First-principles data

At the PBE level, AlGaSbBi (I2<sub>1</sub>2<sub>1</sub>2<sub>1</sub>) shows an E<sub>f</sub> of -0.06 eV per atom.
According to PBEsol, Sc2NbVAl4Sb4 (C222) has an E<sub>f</sub> of -0.27 eV per atom.
At the PBEsol level, Co<sub>2</sub>FeMn (Imm2) shows an E<sub>f</sub> of 0.05 eV per atom.
At the PET-OMAD-S+D3(BJ) (machine-learned potential) level, GaInSe<sub>2</sub> (Cm) shows an E<sub>f</sub> of -0.45 eV per atom.
At the PBE+D3(BJ) level, a two-dimensional crystal of SnHf<sub>2</sub>S<sub>6</sub> (C2/m) (1L) shows an E<sub>f</sub> of -1.19 eV per atom.
At the MACE-MPA-0 (machine-learned potential) level, SnHfSi<sub>2</sub>O<sub>8</sub> (I-4m2) shows an E<sub>f</sub> of -2.79 eV per atom.
At the PET-OMat-S+D3(BJ) (machine-learned potential) level, BiTeI (P3m1) shows an E<sub>f</sub> of -0.49 eV per atom. Measurements on it find a formation enthalpy of -82.58 kJ/mol (298 K, EMF data of Aliev and Babanly 2008).
According to PBEsol, AgTi<sub>2</sub> (I4/mmm) (remark: doubtful: it includes the strain energy of another functional's geometry) has an E<sub>f</sub> of -0.07 eV per atom. Experiment gives it a formation enthalpy of -6.901 kJ/mol, or -0.02384 eV/atom (powder, direct synthesis calorimetry).
At the PBE+D3(BJ) level, a two-dimensional crystal of ZrHf<sub>4</sub>Se<sub>10</sub> (C2/m) (1L) shows an E<sub>f</sub> of -1.23 eV per atom.
At the PBE level, GeSn<sub>2</sub>N<sub>4</sub> (P2<sub>1</sub>/m) (remark: doubtful: it includes the strain energy of another functional's geometry) shows an E<sub>f</sub> of 0.26 eV per atom.
According to MS2, MoAlB MAB phase (Cmcm) (remark: doubtful: it includes the strain energy of another functional's geometry) has an E<sub>f</sub> of -0.41 eV per atom. As measured, MoAlB (Cmcm) has a formation enthalpy of -132 kJ/mol (layered orthorhombic MoAlB, ceramic, 298 K, thermal analysis and calorimetry with literature data for MoB and Al).
At the PW91 level, Re<sub>2</sub>YGeC (Cmcm) shows an E<sub>f</sub> of -0.31 eV per atom.
According to PBEsol, Ge<sub>2</sub>HfSi<sub>3</sub>N<sub>8</sub> (Pm) (remark: doubtful) has an E<sub>f</sub> of -0.87 eV per atom.
At the PBE level, CaCu5-type Co<sub>5</sub>Y (remark: doubtful: it includes the strain energy of another functional's geometry) shows an E<sub>f</sub> of -0.09 eV per atom.
According to MACE-MPA-0 (machine-learned potential), PtNiGeSi (Pmc21) has an E<sub>f</sub> of -0.45 eV per atom.
According to PET-OMat-S (machine-learned potential), a two-dimensional crystal of TiZrTe<sub>4</sub> (P2/m) (1L) (remark: doubtful: it includes the strain energy of another functional's geometry) has an E<sub>f</sub> of -0.78 eV per atom.
At the PBE level, TiZrHfPb<sub>3</sub>O<sub>9</sub> (P3m1) (remark: doubtful: it includes the strain energy of another functional's geometry) shows an E<sub>f</sub> of -2.40 eV per atom.
At the PBE level, MnLi<sub>6</sub>Cl<sub>8</sub> (Fm-3m) shows an E<sub>f</sub> of -1.71 eV per atom.
According to PBEsol, CuY<sub>2</sub>KS<sub>4</sub> (Cmcm) has an E<sub>f</sub> of -1.73 eV per atom.
At the LDA level, Ca<sub>2</sub>As<sub>5</sub>P (Cm) (remark: doubtful: it includes the strain energy of another functional's geometry) shows an E<sub>f</sub> of -0.59 eV per atom.
According to PBEsol, K<sub>3</sub>RbSeS<sub>4</sub> (R3m) (remark: doubtful: it includes the strain energy of another functional's geometry) has an E<sub>f</sub> of -0.70 eV per atom.
According to PET-OMat-S (machine-learned potential), Ge3Si3N8 (R-3m) has an E<sub>f</sub> of -0.53 eV per atom.
At the PBE level, TlCu<sub>2</sub>Se<sub>2</sub> (I4/mmm) (remark: doubtful: it includes the strain energy of another functional's geometry) shows an E<sub>f</sub> of -0.16 eV per atom. In the lab, it shows a formation enthalpy of -118.6 kJ/mol (298 K, EMF of cells with a Cu+ solid electrolyte).
At the rSCAN level, LaLi<sub>4</sub>Rb (P6/mmm) (remark: doubtful: it includes the strain energy of another functional's geometry) shows an E<sub>f</sub> of 0.20 eV per atom.